Computed values

formula	space group	system	method	result	measured
SnSi₅	#156	-	PET-OMat-S (machine-learned potential)	lowest ω_opt(Γ) (< 0 if imaginary) 66.14 cm⁻¹	-
CeAg₂Ga₂	#139	-	revPBE	net spin moment 0.13 μB/atom	-
hexagonal ZnIn₂S₄	#186	-2% [1-100] uniaxial strain	optB88-vdW	energy relative to the unstrained structure 1.909 meV/atom; uniaxial tensile stress (negative in compression) -1.355 GPa	-
PbGeO2	P4/nmm	-	HSE	computed band gap 1.94 eV	-
Er₂V₃Sn₅	#36	-	GGA-PBE	cell length a 4.344 angstrom; b lattice parameter 27.22 angstrom; cell parameter along the c axis 7.622 angstrom	-
ScTiBiAlO6	R3	+0.8% biaxial strain in the (0001) plane	CHGNet 0.3.0 (machine-learned potential)	average volume per atom 11.9 Å^3/atom	-
MgWO₄	#63	-	SevenNet-0 (machine-learned potential)	incompressibility 48 GPa	MgWO4 (wolframite, P2/c): bulk modulus = 160 GPa (powder, high-pressure x-ray diffraction)
delafossite AuAlO₂	#166	-	MACE-MPA-0 (machine-learned potential)	average volume per atom 11.3 Å^3/atom	-
Ti₅Ge₃	#193	-1% (0001) biaxial strain	MACE-MPA-0 (machine-learned potential)	average volume per atom 16.0 Å^3/atom	unstrained Ti5Ge3 (P63/mcm): volume = 16.06 Å³/atom (diffraction)
NiGe	P213	-	GGA-PBE	DOS near E_F (about ±0.2 eV) 0.387 states/eV per atom	-
WRe₂	#69	-	GGA-PBEsol	D_calc 20.51 g/cc; average nearest-neighbor distance 2.688 angstrom; cell length a 3.114 angstrom; b lattice parameter 4.395 angstrom; cell parameter along the c axis 13.16 angstrom; average of the 8 shortest interatomic distances from the Re site 2.691 angstrom	-
Ru2Rh	Cmcm	-	WC	DOS near E_F (about ±0.2 eV) 0.841 states/eV per atom	-